TlGaAl2Cl8 (#164) by HSE06 => computed band gap 5.21 eV
monoclinic Y2MoO6 by GW (G0W0@r2SCAN) => computed band gap 4.18 eV
KCaMnCl5 (#15) by HSE06 => computed band gap 5.68 eV
K2LiVCl6 (#225) by r2SCAN+U => computed band gap 1.53 eV
Y3Pt2 (#148) by r2SCAN => computed band gap 0.00 eV [observed: band gap = 0 eV (a metal, no gap)]
DyYCu2O2Se2 (P4mm) by HSE06 (remark: 4f levels left out) => computed band gap 2.42 eV
CsKNaF3 (#11) by HSE06 => computed band gap 7.70 eV
6H-CdI2 (#156) by HSE06 => computed band gap 3.21 eV [observed: CdI2 (phase not stated): band gap = 3.1 eV (bulk)]
MgScO(BO3) (#26) by HSE06 => computed band gap 5.29 eV
La6TcI10 (#2) by r2SCAN+rVV10 => computed band gap 0.61 eV
(NO)(BrOF4) (#62) by HSE06 => computed band gap 4.21 eV
Ba2CdTe2F2 (#115) by r2SCAN+rVV10 => computed band gap 2.21 eV
In2SnTe2 (C2/m) by r2SCAN+rVV10 => computed band gap 0.00 eV
D03-type V3Al by HSE06 => computed band gap 0.89 eV [observed: V3Al (phase not stated): band gap = 0 eV (a metal, no gap)]
Na2CaV4O12 (#125) by HSE06 => computed band gap 4.44 eV [observed: optical gap = 2.92 eV (at an unstated temperature, on a polycrystal)]
Mg3Cu2Ga4 (#12) by r2SCAN => computed band gap 0.00 eV
TlMnZrTe3 (#63) by HSE06 => computed band gap 0.00 eV
Tl3ScPu2Se6 (#12) by HSE06 => computed band gap 1.89 eV
WMo2Se6 (P3m1) by HSE06 => computed band gap 1.49 eV
Au3NbTe2Se2 (#35) by r2SCAN+rVV10 => computed band gap 1.00 eV
Ta4GaC2S (#187) by r2SCAN => computed band gap 0.00 eV
Sr13Y6F43 (#146) by HSE06 => computed band gap 1.24 eV
Mg2Co3O8 (#186) by HSE06 => computed band gap 2.30 eV
NiIrS4 (#14) by HSE06 => computed band gap 0.77 eV